First-principles data

RuTi [R-3m]
functional: optB88-vdW
V/N: 14.6 Å3/atom
observed: RuTi (Pm-3m): volume = 14.47 Å³/atom (diffraction)

cubic Laves phase PbAu2
functional: PBEsol
longitudinal acoustic velocity (polycrystalline average): 2.930 km/s
transverse sound velocity vt of the polycrystalline aggregate: 1.205 km/s
Debye characteristic temperature from elastic data: 147.2 K
observed: PbAu2 (orthorhombic distorted Laves phase, Pbcn): Debye temperature = 139.6 K (single crystal, calorimetric, specific heat)

rock-salt TiC [Fm-3m]
functional: PBE
elastic tensor component C44: 169.6 GPa
Voigt-Reuss-Hill Poisson ratio ν_VRH: 0.212
longitudinal acoustic velocity (polycrystalline average): 10.07 km/s
transverse sound velocity vt of the polycrystalline aggregate: 6.089 km/s
Debye characteristic temperature from elastic data: 924.4 K
observed: C44 = 178 GPa (halite, single crystal), Poisson's ratio = 0.19 (face centered cubic), longitudinal speed of sound = 10.09 km/s (ceramic, 96% dense, pulse-echo ultrasonic), transverse speed of sound = 6.1 km/s (ceramic, 96% dense, pulse-echo ultrasonic), Debye temperature = 935 K (single crystal, 295 K, from elastic constants, ultrasonic coherent pulse/cw velocities along [110])

GaTlSe2 [I4/mcm]
functional: r2SCAN
V/N: 26.7 Å3/atom
observed: volume = 26.01 Å³/atom (diffraction)

AlCuTi2 [P4/mmm]
functional: r2SCAN
average DOS within approximately ±0.2 eV of the Fermi level: 1.156 states/eV per atom
average vF: 2.972 10⁵ m/s
direction-averaged ωp: 5.042 eV
(ρλ)_avg over directions: 7.248 10⁻¹⁶ Ω m²

rocksalt LiF, at 3 GPa
functional: r2SCAN
V/N: 7.6 Å3/atom
observed: LiF (Fm-3m) at ambient pressure: volume = 8.17 Å³/atom (diffraction)

ZnSiN2 [R3m]
functional: PBEsol
electron effective mass: 0.23 mₑ

zincblende ZnSe, -1.6% uniaxial strain along [001]
functional: PBE
E_strain: 0.784 meV atom⁻¹
tension-positive uniaxial stress: -0.619 GPa

cubic CdTe, -2% uniaxial strain along [111]
functional: revPBE+D3(BJ)
harmonic average of the effective mass of holes over crystal directions: 0.183 mₑ
observed: unstrained CdTe (F-43m): hole mass = 0.72 m_e

SbCuS2 [P3m1]
functional: PET-MAD-S 1.6 (machine-learned potential)
lowest q = 0 optical phonon frequency ν_opt (minus sign if imaginary): 37.17 cm-1

Ta2VB6 [R-3m]
functional: PBEsol
average DOS within approximately ±0.4 eV of the Fermi level: 0.389 states/eV per atom
Hill shear modulus: 223.0 GPa
polycrystalline Young's modulus (Hill): 539.4 GPa
ω_max(Γ) of the simulation cell: 879.4 cm-1
mixing enthalpy with respect to P6/mmm TaB2 and P6/mmm VB2: 14.81 meV atom⁻¹
Voigt-Reuss-Hill Poisson ratio ν_VRH: 0.210

ScIn2N3 [P-3m1]
functional: PBEsol
remark: without LO-TO splitting
ω_max(Γ): 585 cm-1